Simulation summary

HSE06+D3 gives orthorhombic YFeO3 in Pnma, No. 62 a static dielectric constant of 24.2.

r²SCAN+rVV10 gives BaZnF4 in Cmc21, No. 36 a static dielectric constant of 11.4.

HSEsol gives SrGa2O4 in P21/c, No. 14 a static dielectric constant of 9.8. Measurements on it find a static permittivity of 9.2 (ceramic, microwave frequency, sintered at 1275 C).

PBE0 gives SmAlO3 in Pnma a static dielectric constant of 18.6. Experiment gives SmAlO3 (Pnma) a static permittivity of 20.22 (by microwave dielectric measurement, on a dense polycrystal).

PBE0 gives alpha-SnSe in Pnma, No. 62 a static dielectric constant of 25.6. As measured, it has a static permittivity of 45 (orthorhombic, distorted NaCl).

DFT (r2SCAN) predicts that MgO has a static dielectric constant of 9.8. Experimentally, MgO (Fm-3m) has a static permittivity of 9.65 (periclase, at 1 MHz).

DFT (r2SCAN) gives pyrite FeS2 a static dielectric constant of 18.5. In experiments on it, the static permittivity is 26.31 (infrared reflectivity oscillator fit).

r²SCAN+D4 gives rock-salt CaO in Fm-3m a static dielectric constant of 13.8. Experimentally, it has a static permittivity of 11.8 (NaCl type).